Simulation summary

Task: estimate the r2SCAN meta-GGA result for trigonal TiNb₄CN₄ (#156).
Answer: enthalpy of formation -1.18 eV atom⁻¹

Task: estimate the GGA-PBEsol result for rhombohedral GaZn₂Ge (#160).
Answer: ρλ figure of merit for c-axis transport 5.539 10⁻¹⁶ Ω m²

Task: estimate the GGA-PBEsol result for NiCu3 (I4/mmm).
Answer: phonon-limited basal-plane resistivity at 300 K 2.481 μΩ·cm, c-axis resistivity due to electron-phonon scattering at 300 K 2.039 μΩ·cm, EPC constant λ 0.081 and mean free path of electrons at 300 K 36.33 nm
Experimentally, Cu0.75Ni0.25 (alloy, Fm-3m) has a resistivity of 30.6 μΩ cm (polycrystal, 293 K, annealed, nominal composition).

Task: estimate the GGA-PBEsol result for cubic perovskite CsHgF3 (Pm-3m) (-2.4% biaxial strain in the (111) plane) (remark: without LO-TO splitting).
Answer: maximum zone-center phonon frequency (no LO-TO splitting) 382 cm-1

Q: What does r2SCAN meta-GGA give for triclinic V₁₀NiPt (#2)?
A: The density ρ is 8.061 g cm⁻³, the avg. NN distance rNN is 2.541 Å, the unit cell dimension a is 4.906 Å, the cell length b is 6.054 Å, the lattice parameter c is 6.405 Å and the average distance d_avg from Pt to the 14 nearest atoms is 2.763 Å.

Task: estimate the GGA-PBEsol result for orthorhombic BaO₃ (#41) (10 GPa).
Answer: calculated lowest direct band-gap energy E_dir 2.843 eV

Q: What does vdW-DF-cx give for BaMnSi (P4/nmm)?
A: The magnetic moment is 0.98 μB/atom.

Q: What does HSE06 hybrid DFT give for NbCo2Cu (Fm-3m)?
A: The calculated Eg is 0.00 eV.

Q: What does r2SCAN+D3(BJ) give for triclinic H₂SeCl (#1)?
A: The frequency of the lowest Γ-point optical mode (negative values denote imaginary frequencies) is 34.26 cm-1.

Task: estimate the GGA-PBEsol result for Hf3TaO (Pm-3m).
Answer: polycrystalline Poisson's ratio ν (Hill average) 0.283, isotropic aggregate VP 4.500 km s⁻¹, polycrystalline transverse sound velocity 2.477 km s⁻¹ and Debye temperature from elastic wave velocities 319.3 K

Q: What does EAM (force field) give for trigonal Ta₂PtAl₃ (#156) (remark: doubtful: it relaxed to a cell whose proportions differ from the given one's by over 8%; without LO-TO splitting)?
A: The maximum zone-center phonon frequency (no LO-TO splitting) is 277 cm-1.

Task: estimate the rSCAN result for LaAu2AgZn2 (P-3m1) (on the lattice of SrAu2AgZn2).
Answer: calculated Eg 0.00 eV

Q: What does M06-SX give for tetragonal Ca₂AgInSe₄ (#121)?
A: The calculated Eg is 2.43 eV.

Q: What does SCAN give for cubic Nb₂FeMn (#225)?
A: The calculated Eg is 0.00 eV.

Task: estimate the PBEsol+D3(BJ) result for Cs₂KCuF₆ double perovskite (-0.8% biaxial strain parallel to (111)).
Answer: largest local magnetic moment (spin contribution) 1.126 μB

Q: What does GGA-PBEsol give for orthorhombic calcium trisulfide (#41)?
A: The enthalpy of formation is -1.04 eV atom⁻¹.

Task: estimate the MS-B86bl result for WAs2 (C2/m) (-0.5% biaxial strain in the (001) plane).
Answer: calculated Eg 0.00 eV

Task: estimate the GGA-PBEsol result for MgO (F-43m).
Answer: polycrystalline Poisson's ratio ν (Hill average) 0.333, isotropic aggregate VP 8.090 km s⁻¹, polycrystalline transverse sound velocity 4.050 km s⁻¹ and Debye temperature from elastic wave velocities 591.7 K
In the lab, MgO (Fm-3m) shows a Poisson's ratio of 0.173 (isotropic-solid value), a longitudinal speed of sound of 9.32 km/s (293 K), a transverse speed of sound of 5.963 km/s (polycrystal, 308 K, ultrasonic interferometry) and a Debye temperature of 946 K (limit as T approaches 0 K).

Q: What does GGA-PBEsol give for Y4Si3Ge (Cm) (remark: without LO-TO splitting)?
A: The maximum zone-center phonon frequency (no LO-TO splitting) is 339 cm-1.

Task: estimate the AM05 result for tetragonal Ti₂ZnSn (#123).
Answer: density of states within about 0.2 eV of the Fermi energy 1.013 states/eV per atom and mean Fermi speed 2.636 10⁵ m/s

Q: What does LDA+U give for ScVF6 (Fm-3m) (remark: doubtful: the run may have ended in a false, metastable or unconverged electronic or spin state)?
A: The density of states within about 0.4 eV of the Fermi energy is 0.486 states/eV per atom.

Task: estimate the EAM (force field) result for tetragonal Pd₃Au (#139) (-2.25% biaxial strain parallel to (100)) (remark: without LO-TO splitting).
Answer: maximum zone-center phonon frequency (no LO-TO splitting) 198 cm-1

Task: estimate the r2SCAN meta-GGA result for TaAu5 (C2/m).
Answer: density of states within about 0.2 eV of the Fermi energy 0.416 states/eV per atom

Task: estimate the HSE06 hybrid DFT result for tetragonal YZnGa₃ (#107).
Answer: density of states within about 0.2 eV of the Fermi energy 0.169 states/eV per atom

Task: estimate the GGA-PBEsol result for L12 TiPt₃ (remark: without LO-TO splitting).
Answer: maximum zone-center phonon frequency (no LO-TO splitting) 177 cm-1

Task: estimate the HSE06+BSE result for trigonal ZnSnTeO₆ (#149) (with the lattice vectors of CdSnTeO₆).
Answer: real part of the complex refractive index at 589 nm with excitonic effects 2.075

Q: What does HSE06 hybrid DFT give for tetragonal Cu₄TiTe₄ (#121)?
A: The calculated lowest direct band-gap energy E_dir is 1.857 eV.

Q: What does GGA-PBEsol give for Rb2CdO2 (I4/mmm)?
A: The static εr is 7.2.

Task: estimate the DFT-LDA result for trigonal AlSiP (#156) (-1.5% axial strain in the [0001] direction).
Answer: V/N 19.8 Å³/atom

Task: estimate the evGW0@r2SCAN result for vacancy-ordered double perovskite Rb2SnCl6 (Fm-3m) (+2% uniaxial strain along [001]).
Answer: calculated Eg 5.73 eV
In the lab, unstrained Rb2SnCl6 (Fm-3m) shows an optical gap of 4.42 eV (powder, diffuse reflectance).

Task: estimate the HSE06 hybrid DFT result for Cd3HgSe4 (R3m).
Answer: calculated lowest direct band-gap energy E_dir 0.883 eV

Task: estimate the HSE06 hybrid DFT result for rhombohedral RaPbSe₂ (#166).
Answer: enthalpy of formation -1.33 eV atom⁻¹